FeCaOS (space group #63) by AM05 => density of states within about 0.2 eV of the Fermi level 0.660 states/eV per atom, spin polarisation near the Fermi level -81.86 %, largest spin moment on one atom 3.299 μB
WSe$_{3}$ (tungsten triselenide) (space group #191) by r2SCAN meta-GGA => volume 32 Å³ per atom
ZrTe2 (space group P63/mmc) by DFT-LDA => formation energy -0.8 eV per atom [experiment: ZrTe2 (P-3m1): formation enthalpy = -294.1 kJ/mol, or -1.016 eV/atom (powder, 298.15 K, fluorine combustion calorimetry)]
ordered Sr$_{0.5}$Ca$_{0.5}$H$_{2}$ (space group #31) by DFT (PBEsol) => shear modulus (Hill average) 28.75 GPa, Young's modulus (Hill average) 70.91 GPa, Poisson's ratio (Hill average) 0.233, longitudinal speed of sound in a polycrystal 5.394 km/s, transverse speed of sound in a polycrystal 3.182 km/s
CrTaNbC3 (space group P3m1) by DFT-LDA => density 10.05 g/cm³, mean distance to the nearest neighbour 2.127 Å, lattice constant a 3.090 Å, lattice constant c 7.233 Å, mean distance from the Cr site to its 6 nearest neighbours 2.073 Å
NbZnLaSrO$_{6}$ (space group #216) by DFT (PBE) (remark: without LO-TO splitting) => highest zone-center phonon frequency 807 cm⁻¹
ordered Ge$_{0.25}$Si$_{0.75}$O$_{2}$ (space group #12) by PBE+D3(BJ) => calculated smallest direct gap 3.918 eV
ordered In$_{0.6}$Ga$_{0.4}$N (space group #166) by MACE-MPA-0 (machine-learned potential) => shear modulus (Hill average) 88.46 GPa, Young's modulus (Hill average) 227.9 GPa, elastic constant C11 307.9 GPa, elastic constant C12 133.7 GPa, elastic constant C13 96.75 GPa, elastic constant C33 346.1 GPa
NbN (niobium(III) nitride) (space group #194), using the ZrN cell parameters by r2SCAN meta-GGA => density of states within about 0.2 eV of the Fermi level 0.287 states/eV per atom
YLa (space group #187), under an applied pressure of 2 GPa by DFT (PBE) => lowest optical phonon at the zone centre (negative if imaginary) 53.72 cm⁻¹
ReSSe (space group #186), under an applied pressure of 2 GPa by rev-vdW-DF2 => lattice constant a 3.133 Å, lattice constant c 12.60 Å, density 9.217 g/cm³, mean distance to the nearest neighbour 2.438 Å, shortest distance from S to its first shell of neighbours 2.369 Å, longest distance from S to its first shell of neighbours 2.369 Å
Al$_{2}$GaB$_{2}$N$_{5}$ (space group #8) by DFT (PBEsol) => shortest distance from N to its first shell of neighbours 1.564 Å, longest distance from N to its first shell of neighbours 1.913 Å
VZnLa$_{2}$O$_{6}$ (space group #123) by DFT (PBE) (remark: doubtful: it includes the strain energy of another functional's geometry) => formation energy -2.7 eV per atom
Pb$_{6}$S$_{5}$Se (space group #12), +1.5% isotropic strain within the (100) plane by DFT (PBEsol) => longest distance from S to its first shell of neighbours 3.013 Å, strain normal to the (100) plane -1.129 %
CoFe$_{7}$ (space group #229), +2% biaxial strain parallel to (001), zero out-of-plane strain by r2SCAN meta-GGA => mean distance to the nearest neighbour 2.500 Å, shortest distance from Fe to its first shell of neighbours 2.500 Å, longest distance from Fe to its first shell of neighbours 2.500 Å
Ca2TiSiO6 (space group P4/mmm), P4/mmm order with 33% unlike pairs by DFT (PBE) => calculated band gap 1.8 eV